{"compound": "In2AlGaO6", "space_group": "R3, rhombohedral", "system": "+2.25% [1-100]/[0001] shear strain", "method": "DFT-PBEsol", "mean electron effective mass [electron masses]": 0.23}
{"compound": "Th2MnN3", "space_group": "C2/m, monoclinic", "method": "DFT-r2SCAN", "lattice constant a [Å]": 5.232, "lattice constant b [Å]": 12.70, "lattice constant c [Å]": 3.594, "density [g/cm³]": 10.72, "mean distance to the nearest neighbour [Å]": 2.137, "β of the conventional cell [°]": 133.3, "expt.": "Th2MnN3 (U2CrN3 type, Immm): density 10.796 g/cm³ (X-ray density, X-ray diffraction)"}
{"compound": "CoPtNi2Si4", "space_group": "Pm, monoclinic", "method": "SevenNet-0 (machine-learned potential)", "lowest optical phonon at the zone centre (negative if imaginary) [cm⁻¹]": 89.99}
{"compound": "SrPbSn2O6", "space_group": "P4/mmm", "method": "SevenNet-0 (machine-learned potential)", "volume [Å³ per atom]": 14.0}
{"compound": "GeScGaTe4", "space_group": "I-4m2", "method": "DFT-PBE", "density of states within about 0.2 eV of the Fermi level [states/eV per atom]": 0.554}
{"compound": "Ru2PdNi2Si10", "space_group": "R3m, rhombohedral", "method": "vdW-DF-C09", "volume [Å³ per atom]": 14.7}
{"compound": "BaSrTi2O6", "space_group": "Imm2, orthorhombic", "system": "ε_biax = +1.5% in the (001) plane", "method": "PBE0", "calculated smallest direct gap [eV]": 4.194, "expt.": "BaSrTi2O6 (alloy, Pm-3m): smallest direct gap 3.96 eV (film, optical transmittance)"}
{"compound": "SnSi5", "space_group": "P3m1, trigonal", "method": "DFT-r2SCAN", "bulk modulus [GPa]": 83}